Crystal & Space group & System & Theory & Result & experiment \\
\hline
BiAs & R-3m, no. 166 & - & r²SCAN+rVV10 & G-modulus 21 GPa; Young's modulus E 53 GPa & - \\
LaCo2Ni3 & Pmma, no. 51 & - & DFT-r2SCAN & G-modulus 59 GPa; Young's modulus E 152 GPa & - \\
Zr2SbON3 & P-3m1 & - & DFT-r2SCAN & cell volume per atom 17.6 Å3/atom & - \\
γ-CuBr & - & - & DFT-r2SCAN & cell volume per atom 22.6 Å3/atom & volume = 23.09 Å³/atom (diffraction) \\
Y5C2As4 & C2/m, no. 12 & - & r²SCAN+rVV10 & ρ_calc 5.35 g/cm^3; energy relative to the most stable decomposition products 59 meV/atom; cohesive energy 5.88 eV per atom; density of states at the Fermi energy 0.18 per eV per atom & - \\
MnCoIrSi & F-43m, no. 216 & - & DFT-r2SCAN & ρ_calc 11.23 g/cm^3; energy relative to the most stable decomposition products -11 meV/atom; cohesive energy 5.49 eV per atom; density of states at the Fermi energy 0.22 per eV per atom & - \\
Sc2TiMn3Si3 & Amm2 & (131) surface & DFT-r2SCAN & surface energy σ 1.67 J/m^2 & - \\
Mn3CrO6 & Ia-3 & - & r²SCAN+U & total magnetic moment per atom 1.50 μB per atom & - \\
CoMn2S3 & Cm, no. 8 & - & r²SCAN+rVV10 & ΔHf -0.87 eV per atom & - \\
Fe2PdSb6 & Pnnm, no. 58 & - & r²SCAN+rVV10 & cell volume per atom 21.2 Å3/atom & - \\
YMo & P2_1/c, no. 14 & - & DFT-r2SCAN & ρ_calc 6.51 g/cm^3; energy relative to the most stable decomposition products 96 meV/atom; cohesive energy 4.78 eV per atom; density of states at the Fermi energy 0.84 per eV per atom & - \\
Ag2TaXeF11 & C2/c & - & r²SCAN+rVV10 & cell volume per atom 15.4 Å3/atom & - \\